DFT results

Task: estimate the CAM-B3LYP result for tetragonal YOF (P4/nmm) (+3% shear strain between [110] and [001]).
Answer: theoretical energy band gap 9.66 eV
As measured, unstrained YOF (R-3m) has a band gap of 7.2 eV (powder).

Q: What does DFT (PBEsol) give for V₂O₅ (P-1, #2) (at 3 GPa)?
A: The theoretical energy band gap is 1.38 eV.
In experiments on V2O5 (orthorhombic Pmmn) at ambient pressure, the optical gap is 2.08 eV (powder, 300 K, UV-vis diffuse reflectance).

Q: What does optB86b-vdW give for Y₂ScInN₄ (P4/mmm, #123) (+3% equibiaxial strain in (001))?
A: The theoretical energy band gap is 0.00 eV.

Task: estimate the rVV10 result for H₂InBr₅ (P1, #1) (cell parameters taken from H₂GaBr₅).
Answer: theoretical energy band gap 2.17 eV

Q: What does SCAN+rVV10 give for Cr₂MoRu (R-3m, #166) (cell parameters taken from Cr₂MoFe)?
A: The theoretical energy band gap is 0.00 eV.

Task: estimate the HSE06 hybrid DFT result for Mg2AlB6 (R-3m).
Answer: theoretical energy band gap 0.00 eV

Task: estimate the HSE06 hybrid DFT result for sphalerite ZnTe (uniaxial strain ε = +0.5% along [111]).
Answer: theoretical energy band gap 2.22 eV
When unstrained ZnTe (zinc blende, F-43m) is measured, the band gap is 2.25 eV.

Q: What does DFT (PBEsol) give for Ti3N (Cmmm)?
A: The theoretical energy band gap is 0.00 eV.

Q: What does r²SCAN+D3(BJ) give for CaMgSi2Al (I-4m2) (on the lattice of CaMgGa2Al)?
A: The theoretical energy band gap is 0.00 eV.

Task: estimate the DFT-LDA result for MnV₂S₆ (C2/m, #12).
Answer: theoretical energy band gap 0.00 eV

Task: estimate the DFT-LDA result for BeAg₂SnTe₄ (I-4, #82).
Answer: theoretical energy band gap 0.24 eV

Task: estimate the rev-vdW-DF2 result for Cd3Hg3Se2Te2S2 (Cm).
Answer: theoretical energy band gap 0.00 eV

Task: estimate the HSE06 hybrid DFT result for Mg₅HgS₂Te₄ (P3m1, #156).
Answer: theoretical energy band gap 1.54 eV

Task: estimate the vdW-DF2 result for Nb₂GaC MAX phase (P6₃/mmc, #194).
Answer: theoretical energy band gap 0.00 eV

Q: What does rVV10 give for Ga₄AsBi₃ (R3m, #160)?
A: The theoretical energy band gap is 0.00 eV.

Q: What does HSE06 hybrid DFT give for Mn₂CSb (P6₃/mmc, #194) (cell parameters taken from Nb₂CSb)?
A: The theoretical energy band gap is 0.00 eV.

Q: What does Hartree-Fock give for YScIn2N4 (P4mm)?
A: The theoretical energy band gap is 8.63 eV.

Q: What does r²SCAN+SOC give for Ir₃Cu (P4/mmm, #123)?
A: The theoretical energy band gap is 0.00 eV.

Q: What does LAK give for CdHg₂SeTe₂ (I-4m2, #119) (remark: doubtful: so small a gap may close between the k-points)?
A: The theoretical energy band gap is 0.05 eV.

Task: estimate the sX-LDA result for Pb₂Sb₂O₄BrCl (Amm2, #38) (uniaxial strain ε = +0.8% along [001]).
Answer: theoretical energy band gap 2.56 eV

Q: What does SOGGA11-X give for Na₄Se₃S (P3m1, #156)?
A: The theoretical energy band gap is 3.47 eV.

Q: What does OFR2 give for tetragonal PdO (P4₂/mmc, #131) (uniaxial strain ε = +3% along [001])?
A: The theoretical energy band gap is 0.00 eV.
Experimentally, unstrained PdO (P42/mmc) has a band gap of 1.0 eV.

Task: estimate the MS-PBEl result for Ir₂InGa (P4/mmm, #123).
Answer: theoretical energy band gap 0.00 eV

Q: What does HSE03 give for MgScTiCSn (Pmmm)?
A: The theoretical energy band gap is 0.00 eV.